Simulation summary

Experiment gives Nb2O5 (C2/c) a = 12.73 Å (crystal structure determination, on the paper's own axes) and a density of 5.29 g/cm³ (B, X-ray). According to DFT-PBE, ζ-Nb$_{2}$O$_{5}$ has a lattice constant a of 12.88 Å, a cell parameter along the b axis of 4.941 Å, a lattice parameter c of 5.636 Å, a mass per unit volume of 5.067 g/cm^3, a nearest-neighbor distance averaged over all atoms of 1.864 Å and a lattice angle β of the conventional cell of 103.7 °. In the lab, AlP (F-43m) shows an electronic permittivity of 7.5 (sphalerite, derived from refractive index measurements) and a refractive index of 3 (zincblende, 298 K). According to PBE+D3(BJ), cubic AlP has an average ε$_{∞}$ of 8.107, a long-wavelength index of refraction (isotropic average) of 2.847 and a n$_{e}$ − n$_{o}$ of 0.000. At the DFT-PBEsol level, CoMg$_{3}$O$_{4}$ (#6) shows a ⟨d$_{NN}$⟩ (Mg site, 4-fold coordination) of 1.973 Å. At the DFT-PBEsol level, ZnTe (P63mc) (+0.5% uniaxial strain along [0001]) shows a strain energy of 0.120 meV/atom and an applied uniaxial stress (σ > 0 for tension) of 0.425 GPa. According to vdW-DF-cx, Ga$_{2}$SSe$_{2}$ (#156) (at p = 3 GPa) has an average volume per atom of 20 Å^3/atom. At the PET-OMat-S (machine-learned potential) level, MgCd$_{2}$SSe$_{2}$ (#44) shows a lowest optical phonon frequency at Γ (imaginary shown as negative) of 44.05 cm⁻¹. According to LAK, ZrPt3Si3Ge (Pm) (+2% biaxial strain in the (001) plane, other dimensions held) has a N(E) within ~0.2 eV of E$_{F}$ of 0.402 states/eV per atom. According to PET-MAD-S 1.6 (machine-learned potential), GeSc$_{2}$Te$_{4}$ (#119) has an average volume per atom of 30 Å^3/atom. According to PET-OMAD-S (machine-learned potential), CoAl$_{7}$ (#10) has an average volume per atom of 15 Å^3/atom. According to DFT (r2SCAN), WMoAgAl$_{5}$ (#123) (+3.6% (100) biaxial strain, out-of-plane dimension fixed) has a nearest-neighbor distance averaged over all atoms of 2.772 Å, a shortest Mo–neighbor distance in the first coordination shell of 2.772 Å and a first-shell Mo bond distance (max.) of 2.987 Å. At the HSE06@PBE level, ordered CdSe$_{0.25}$S$_{0.75}$ (#215) shows a calculated bandgap of 1.8 eV. At the DFT-PBEsol level, TaMoCo$_{2}$ (#65) shows a K$_{0}$ of 262 GPa. At the PBE+U level, NaTl2FeF6 (Fm-3m) shows an average volume per atom of 16 Å^3/atom. At the LAK level, TaAl5 (P6322) shows an average volume per atom of 16 Å^3/atom. At the DFT-PBE level, ordered Mg$_{0.5}$Zn$_{0.5}$O (#156) (biaxially strained by +2.4% in the (0001) plane) shows a lowest optical phonon frequency at Γ (imaginary shown as negative) of 139.7 cm⁻¹, an average ε$_{∞}$ of 3.844 and a long-wavelength index of refraction (isotropic average) of 1.960. At the PET-OMat-S (machine-learned potential) level, BaCuFeAs$_{2}$ (#22) shows a Debye temperature Θ$_{D}$ from the average sound velocity of 248.9 K. At the DFT (LDA) level, B2 RhAl (Pm-3m) shows an elastic tensor component C$_{44}$ of 119.2 GPa, a Voigt-Reuss-Hill Poisson ratio ν$_{VRH}$ of 0.305, a speed of sound (longitudinal, polycrystalline) of 6.521 km s⁻¹, a polycrystalline transverse sound velocity of 3.452 km s⁻¹ and a Debye temperature Θ$_{D}$ from the average sound velocity of 489.5 K. According to PBE+D3, Cs2Au4CdS4 (Ibam) has an electron effective mass m* of 0.48 m_e. At the PET-OMat-S (machine-learned potential) level, MnFeCo6 (P4/mmm) (remark: without LO-TO splitting) shows a highest-frequency Γ mode without LO–TO splitting of 276 cm⁻¹. At the HSE06@PBE level, Al2TaNbO8 (Cm) (-2% biaxial strain in the (001) plane) shows a calculated direct band gap of 5.385 eV. Experimentally, unstrained SrF2 (fluorite, Fm-3m) has a highest zone-centre phonon of 383 cm⁻¹ (300 K). According to DFT-PBEsol, strontiofluorite (SrF$_{2}$) (biaxially strained by -2% in the (110) plane) (remark: without LO-TO splitting) has a highest-frequency Γ mode without LO–TO splitting of 305 cm⁻¹. At the DFT-PBEsol level, Re$_{3}$Mn$_{3}$In$_{2}$C$_{2}$ (#115) (biaxially strained by -4.5% in the (001) plane) (remark: not the ground state) shows a N(E) within ~0.2 eV of E$_{F}$ of 0.838 states/eV per atom, a spin polarization near the Fermi level of 0.04 %, a maximum site-projected spin moment of 1.781 μ_B, a strain energy of 96.42 meV/atom and a mean in-plane normal stress in the tension-positive convention of -28.11 GPa. According to PBE+U, Cs3RbCr2O5 (Cm) has a ΔE$_{f}$ of -1.7 eV per atom. In the lab, BN (P63/mmc) shows a band gap of 6.4 eV (hexagonal, approximate). According to HSE03, BN (#194) has a calculated bandgap of 4.7 eV.